Computed values

B2NP in R3m, no. 160, -2.4% biaxial strain in the (0001) plane | GFN1-xTB (tight binding) | volume per atom: 8.6 A^3/atom
InGaZnO4 in R3m, -0.75% biaxial strain in the (0001) plane | r²SCAN | theoretical direct gap Eg,dir: 1.586 eV; vs measured: unstrained InGaZnO4 (R-3m): band gap = 3.27 eV (powder, optical gap)
HfZrSe4 in R-3m | PBEsol | volume per atom: 21.1 A^3/atom
WGeSi in I4mm, -1.5% biaxial strain in the (001) plane | PBEsol | (001) out-of-plane strain: 0.714 %
Ag2CuSn in P3m1, no. 156 | r²SCAN (remark: doubtful) | average Fermi velocity: 9.513 10⁵ m/s
Hf3ZrTi2N6 in C2/m, no. 12 | PBEsol | ΔEf: -1.94 eV per atom
Ge | SCAN | volume per atom: 23.0 A^3/atom; vs measured: volume = 22.63 Å³/atom (diffraction)
Ga3P2As in Cm, no. 8 | LDA (remark: doubtful: it includes the strain energy of another functional's geometry) | ΔEf: -0.35 eV per atom
Pb2ZrTiO6 in P4/mmm | PBE+U | volume per atom: 13.7 A^3/atom
Cu3TaAs2I2 in Cc, no. 9 | PBE | electron effective mass m*: 1.29 mₑ
ordered WS1.5Se0.5 in P3m1, no. 156, +0.5% biaxial strain in the (0001) plane | PBE+D3(BJ) | static dielectric constant: 12.2
WP in P-6m2, no. 187 | rVV10 | volume per atom: 15.0 A^3/atom; vs measured: WP (Pnma): volume = 14.39 Å³/atom (diffraction)